Calculated properties

* zinc-blende ZnS: LDA computed minimum direct band gap 1.785 eV [experiment: band gap = 3.7 eV (zincblende, 300 K)]
* GaAl2AsSb2 [Pm], +0.75% shear strain between [010] and [100]: HSE06@PBE computed minimum direct band gap 1.047 eV
* Ag₃AsS₃ [C2/c], -3% [001] uniaxial strain: r²SCAN computed minimum direct band gap 2.025 eV [experiment: unstrained Ag3AsS3 (R3c): smallest direct gap = 2.17 eV (optical absorption)]
* Sn₂Sc₂SeTe₄ [Cm]: mBJ computed minimum direct band gap 0.924 eV
* RbYS₂ [R3̄m], under biaxial strain of -2% in the (112̄0) plane: HSE06@PBE computed minimum direct band gap 4.001 eV
* Hf₃SnO₈ [Pmm2], +1% [100] uniaxial strain: PBE computed minimum direct band gap 2.676 eV
* ordered WS₁.₅Se₀.₅, isolated sheet, uniaxial Δa/a_0 = +1%, with a the shortest lattice vector: PBE0@PBE computed minimum direct band gap 3.050 eV
* In3PAs2 [P3m1]: r²SCANh computed minimum direct band gap 0.837 eV [experiment: In3PAs2 (alloy, F-43m): band gap = 0.7 eV (0 K, transmission edge and photoluminescence)]